Calculated properties

At the r2SCAN+rVV10 level, rhombohedral CaBe2(BO3)2 (R-3) shows a net spin moment of 0.00 μ_B/atom. According to r2SCAN+U, MgHgCoWO6 (P1) has a volumetric mass density of 6.99 g/cc and a formation energy ΔEcp relative to the most competing phases of 147 meV per atom. At the GW (G0W0 from r2SCAN) level, trigonal Ba2TaRhSe6 (P-3m1) (start: r²SCAN) shows a calculated bandgap energy of 1.19 eV. At the vdW-DF-cx level, CuZnTaSe4 (I222) shows a volume of 24.8 A^3/atom. Experimentally, InTaO4 (P2/c) has a volume of 11.98 Å³/atom (diffraction). At the r2SCANh level, wolframite-type InTaO4 shows a volume of 12.0 A^3/atom. According to r2SCAN meta-GGA, hexagonal EuBeP (P-6m2) has a modulus of elasticity in shear of 66 GPa and an elastic modulus (E) of 153 GPa. At the diffusion Monte Carlo on cohesion (with LDA's fixed nodes) level, trigonal CaAs2O6 (P-31m) shows a DMC cohesive energy of 4.74 eV/atom. At the r2SCAN meta-GGA level, hexagonal NbRhSb (P6_3mc) shows a volume of 19.5 A^3/atom. According to DFT (PBE), cubic BaB3C3 (Pm-3n) has an enthalpy of formation of 0.27 eV/atom. According to r2SCAN meta-GGA, tetragonal Li4Pt2SnSi (P-4m2) has a modulus of elasticity in shear of 41 GPa and an elastic modulus (E) of 107 GPa. At the r2SCAN meta-GGA level, triclinic Sc5Rh3S12 (P-1) shows a volumetric mass density of 3.85 g/cc, a formation energy ΔEcp relative to the most competing phases of 32 meV per atom and an atomisation energy per atom of 5.17 eV/atom. At the HSE06 hybrid DFT level, hexagonal MnCN2 (P6_3/mmc) shows a calculated minimum direct band gap of 3.80 eV. At the r2SCAN+rVV10 level, hexagonal Ca2SBr2 (P6_3/mmc) shows an enthalpy of formation of -2.32 eV/atom. At the DFT (PBE) level, tetragonal CuZrF6 (I4/mmm) shows a volumetric mass density of 3.28 g/cc, a formation energy ΔEcp relative to the most competing phases of 2 meV per atom and an atomisation energy per atom of 4.96 eV/atom. According to r2SCAN meta-GGA, NbMnNi2Sb2 (P-4m2) has a volumetric mass density of 7.97 g/cc, a formation energy ΔEcp relative to the most competing phases of 57 meV per atom, an atomisation energy per atom of 4.32 eV/atom and a Fermi-level density of states of 0.48 per eV per atom. At the r2SCAN meta-GGA level, orthorhombic Cs2TeOF4 (Cmcm) shows a modulus of elasticity in shear of 10 GPa and an elastic modulus (E) of 26 GPa. According to DFT (PBE), trigonal CsBaLuCl6 (P312) has a calculated minimum direct band gap of 5.36 eV. Measurements on K2PtI6 (P4/mnc) find an optical gap of 1.36 eV (powder). At the r2SCAN+rVV10 level, cubic K2PtI6 (Fm-3m) shows a calculated bandgap energy of 0.39 eV. According to HSE06 hybrid DFT, monoclinic Ac4BiO4Br (C2/m) has a calculated bandgap energy of 0.54 eV. At the r2SCAN meta-GGA level, hexagonal GdVC2 (P6_3/mmc) shows a largest atomic magnetic moment of 7.02 μB, a magnetisation μ0M of 1.64 T, an absolute value of the spin polarization at EF of 8 % and an energy of the lowest non-ferromagnetic order relative to the ferromagnetic state of 23.2 meV per magnetic atom. According to HSE06 hybrid DFT, Li4Co3H12 (Im-3m) has a calculated bandgap energy of 0.00 eV. At the r2SCAN meta-GGA level, orthorhombic YFe4B12 (Immm) shows a volume of 10.8 A^3/atom. At the r2SCAN meta-GGA level, Ni2ZnB (C2/m) shows a bulk elastic modulus of 193 GPa. At the r2SCAN meta-GGA level, tetragonal CaMg3SiN4 (I4_1/a) shows a calculated bandgap energy of 3.09 eV.